| Crystal | Symmetry | Functional | Remark | Result | measured |
|---|---|---|---|---|---|
| dysprosium indium selenide DyInSe2 | #166 | HSE06 | doubtful: the run may have ended in a false, metastable or unconverged electronic or spin state | theoretical Eg 0.00 eV | - |
| InCuSe | R-3m | PBEsol | - | volume 23.5 Å³ per atom | InCuSe (F-43m): volume 16.16 Å³/atom (diffraction) |
| W4S4Te3Se | #8 | HSE06+D3(BJ) | - | theoretical Eg 0.46 eV | - |
| B19 TiPt | - | r2SCAN-L | - | near-Fermi-level density of states (DOS, window half-width ≈ 0.2 eV) 0.994 states/eV per atom; average Fermi velocity 3.368 10⁵ m/s | - |